DFT results

formula & space group & case & functional & theoretical bandgap energy [eV] & measured \\
\hline
Ti$_5$Mn$_4$Cu & P4/mmm & - & vdW-DF-cx & 0.00 & - \\
Zr$_2$Sn & Pnma & - & OFR2 & 0.00 & - \\
CH$_8$N$_4$O$_4$Te & P-1 & biaxially strained by +2% in the (100) plane, cell otherwise fixed & HSE06+D3(BJ) & 4.58 & - \\
NaP3O8 & C2/m & -3% uniaxial strain along [001] & HSE06 & 6.81 & - \\
HfZr$_2$S$_2$Te$_4$ & Cm & +2.4% (001) biaxial strain & HSE06+D3(BJ) & 0.49 & - \\
Ti4ZnRh & P4/nmm & at 4 GPa & vdW-DF-cx & 0.00 & - \\
TaSe$_2$ & R-3m & using the TaS$_2$ cell parameters & HSE06+D3(BJ) & 0.00 & unstrained TaSe2 (P63/mmc): band gap 0 eV (a metal, no gap) \\
AgSe$_2$O$_5$ & C2/c & - & M06-SX & 0.00 & - \\